DFT results

Crystal & Symmetry & Case & Method & Remark & Result & experiment \\
\hline
W6PtAl & Pm-3 & - & PET-OMAD-S (machine-learned potential) & - & G_VRH 132.0 GPa; E_Hill 341.5 GPa; elastic stiffness c11 542.5 GPa; elastic stiffness c12 142.7 GPa; elastic stiffness c44 99.38 GPa; VRH Poisson's ratio 0.294 & - \\
trigonal MnNPSn & P3m1 & uniaxial [1-100] strain of -1% & GGA-PBEsol & - & net magnetic moment μ 0.47 μ_B/atom & - \\
CsCdCl3 & R3m & on the lattice of CsGeCl3 & LDA & - & G_VRH 18.68 GPa; E_Hill 48.75 GPa; VRH Poisson's ratio 0.305; vL (polycrystal) 3.948 km/s; aggregate shear-wave velocity VS 2.092 km/s & - \\
monoclinic CuFeI4 & Cm & - & LDA & doubtful: it includes the strain energy of another functional's geometry & heat of formation -0.35 eV per atom & - \\
4H-Ge & P6_3/mmc & biaxial ε∥ = -3%, (10-10) plane & GFN1-xTB (tight binding) & - & wavenumber of the lowest-lying optical phonon at the Brillouin zone centre (negative if imaginary) 38.91 cm^-1 & - \\
orthorhombic O8SiTiZr2 & Cmm2 & - & PBE0 & - & calculated bandgap energy 4.49 eV & - \\
α-BeCl2 & - & biaxial ε∥ = -1%, (100) plane & rVV10 & - & wavenumber of the lowest-lying optical phonon at the Brillouin zone centre (negative if imaginary) 77.06 cm^-1 & - \\
trigonal Al2AsP & P3m1 & biaxial ε∥ = +3.6%, (0001) plane & PBEsol+D3(BJ) & - & average volume per atom 22.2 Å³/atom & - \\
2H-CSi & - & biaxial ε∥ = -0.75%, (0001) plane & Vashishta (force field) & without LO-TO splitting & top zone-centre optical mode 1018 cm^-1 & unstrained CSi (3-layer polytype, F-43m): highest zone-centre phonon = 795 cm⁻¹ (Raman) \\
orthorhombic AgMn3Zn4 & Cmmm & - & GGA-PBEsol & - & density of electronic states g(E) within roughly 0.2 eV on either side of the Fermi level 0.650 states/eV per atom; spin polarization ratio near the Fermi energy -54.93 %; largest local spin magnetic moment μ_spin 2.986 Bohr magnetons & - \\
monoclinic Ge3N8Si3 & Cc & biaxial ε∥ = +2%, (100) plane & r²SCAN+D3(BJ)-ATM & - & average electron effective mass 0.35 mₑ & - \\
hexagonal InN & - & - & HSEsol & - & calculated bandgap energy 0.65 eV & band gap = 0.7 eV (photoluminescence) \\